DFT results

crystal; space group; system; theory; remark; result; measured
KSnBi; P6_3mc; -; DFT-LDA; -; "elastic stiffness c44 15.00 GPa; VRH Poisson's ratio 0.264; polycrystalline longitudinal sound velocity 2.729 km s⁻¹; speed of sound (shear waves, polycrystal) 1.545 km s⁻¹; Debye characteristic temperature from elastic data 155.3 K"; -
strontium dibromide; Fm-3m; using the SrCl2 cell parameters; DFT (PBEsol); -; "mean nearest-neighbor separation 2.994 Å; average nearest-neighbor distance at the 4-coordinate Br site 2.994 Å"; -
Zn3CdTe4; P-43m; -; PET-OMAD-S (machine-learned potential); -; V/N 29.5 Å³/atom; -
rock-salt zirconium(III) nitride; Fm-3m; -; r2SCAN meta-GGA; -; V/N 12.0 Å³/atom; volume 11.99 Å³/atom (diffraction)
3C-carborundum; F-43m; uniaxial ε_[110] = +2%, ε_⊥ = 0; GFN1-xTB (tight binding); doubtful: the result may have an error that comes from the set-up or the analysis; CBM effective mass 0.44 m_e; unstrained SiC (3C, F-43m): electron mass 0.32 m_e (conductivity)
osmium; P6_3/mmc; at 6 GPa; DFT (PBE); -; "average DOS within approximately ±0.2 eV of the Fermi level 0.589 states/eV per atom; mean carrier speed at the Fermi energy 7.817 10⁵ m/s; free-carrier plasma energy averaged over all directions 8.476 eV; unscreened plasma energy in the basal plane 7.989 eV; c-axis unscreened plasma energy 9.373 eV; mean ρ_0 × λ over crystal directions 5.532 10⁻¹⁶ Ω m²"; -
LuTiN2; P4/mmm; -; LAK; doubtful: it includes the strain energy of another functional's geometry; energy relative to the composition-weighted average of LuN and TiN in their Fm-3m forms 187.3 meV per atom; -
chalcopyrite lithium indium ditelluride; -; -; DFT (PBEsol); -; "elastic stiffness c33 38.34 GPa; elastic stiffness c44 14.91 GPa; VRH Poisson's ratio 0.325; polycrystalline longitudinal sound velocity 2.874 km s⁻¹; speed of sound (shear waves, polycrystal) 1.463 km s⁻¹; Debye characteristic temperature from elastic data 153.1 K"; -
face-centered cubic gold; -; -; r2SCAN meta-GGA; -; V/N 17.8 Å³/atom; volume 16.96 Å³/atom (diffraction)
wurtzite boron nitride; -; (11-20)-plane biaxial strain: -0.8%; DFT (PBEsol); -; V/N 5.8 Å³/atom; unstrained BN (F-43m): volume 5.91 Å³/atom (diffraction)
nickel monoboride; Cmcm; at 9 GPa; DFT (PBEsol); -; V/N 7.6 Å³/atom; NiB (Cmcm) at ambient pressure: volume 8.02 Å³/atom (diffraction)
HfNbC2; P-6m2; -; r2SCAN meta-GGA; -; E_f -0.27 eV per atom; -